Computed values

| compound | symmetry | system | measured | method | remark | result |
|---|---|---|---|---|---|---|
| tetragonal B₂Cr₃ (101) | P4/mbm, #127 | 8.9 Å slab | - | PBEsol | - | average nearest-neighbor distance 1.992 Å; separation of the film's two opposite outermost atomic planes 8.094 Å; min. internuclear distance 1.739 Å |
| MnFe5Al6 | Cmmm | (010) surface, 6.1 Å film | - | PBEsol+DMFT | - | largest local d moment surviving at long times in the paramagnet 2.796 μB; largest unscreened (instantaneous) d-shell local moment 3.089 μB |
| chalcopyrite silver gallium telluride | - | - | volume 29.51 Å³/atom (diffraction) | PBEsol | - | cell volume per atom 29.8 Å^3/atom |
| orthorhombic AsGa₂InP₂ | Pmm2, #25 | S substituting for As (next to 4 Ga), 1 in every 4 substituted | - | r2SCAN | - | a 4.027 Å; length of lattice vector b 4.035 Å; cell parameter along the c axis 16.87 Å; ⟨d_NN⟩ (dopant site, 4-fold coordination) 2.456 Å; atomic volume change ΔΩ/Ω_0 0.198 % |
| monoclinic Co₂La₆N | C2/m, #12 | - | - | PBEsol | - | DOS near E_F (about ±0.2 eV) 1.058 states/eV per atom; Hill shear modulus 9.21 GPa; Young's modulus (Voigt–Reuss–Hill average) 24.80 GPa; isotropic Poisson ratio (VRH) 0.346; speed of sound (longitudinal, polycrystalline) 2.459 km s⁻¹; transverse sound velocity v_t of the polycrystalline aggregate 1.192 km s⁻¹ |
| Fr2Se3 | Cc | neutral He interstitial, 30-atom cell, Se-rich | - | PET-MAD-S 1.6 (machine-learned potential) | - | defect formation enthalpy ΔH_f 0.32 eV |
| In5As2Sb3 | Imm2 | (100) surface, 9.0 Å film | - | HSE06 | - | E_vac − E_CBM 3.71 eV |
| tetragonal As₂LaZn (100) | P4/nmm, #129 | 4.1 Å slab | - | r2SCAN | - | average nearest-neighbor distance 2.602 Å; separation of the film's two opposite outermost atomic planes 2.831 Å; min. internuclear distance 2.455 Å |
| delta-Al₃Pd₂ | P3̄m1, #164 | Sn substituting for Pd, 1 in every 18 substituted | - | LDA | doubtful: it includes the strain energy of another functional's geometry | ΔE_sub 2.93 eV |
| tetragonal AsCu₃Se₄ | I4̄2m, #121 | - | - | r2SCAN+D3(BJ)-ATM+SOC | - | DOS near E_F (about ±0.4 eV) 0.343 states/eV per atom |
| tetragonal Ca₂Ga₇Zn | P4̄m2, #115 | neutral Ga antisite on the Ca site, 30-atom host supercell | - | LDA | - | DOS near E_F (about ±0.4 eV) 0.273 states/eV per atom |
| monoclinic Hf₃PtS₈ | C2/m, #12 | Bi substituting for S (site 3 of 4), 1 in every 24 substituted | - | PET-OMat-S (machine-learned potential) | doubtful: it includes the strain energy of another functional's geometry | ΔE_sub 2.14 eV |